Simulation summary

trigonal ordered PbS0.5Te0.5 in #156 by GGA-PBE (remark: doubtful: the gap is so narrow that the bands may be crossed or inverted) → computed band gap E_g 0.05 eV
wurtzite CdSe in #186, (10-10)-oriented surface, 18.6 Å thin film by HSE06@PBE → computed band gap E_g 1.74 eV; vs experimental value: bulk CdSe (P63mc): band gap = 1.7 eV (bulk)
RuSi2 in Fm-3m by PBE+rVV10L → computed band gap E_g 0.00 eV
rhombohedral Bi2Te3 in #166, free-standing 2D crystal, 2L by HSEsol → computed band gap E_g 0.87 eV; vs experimental value: Bi2Te3 (R-3m): band gap = 0.1 eV (film, 2 layers, Scanning tunnelling spectroscopy)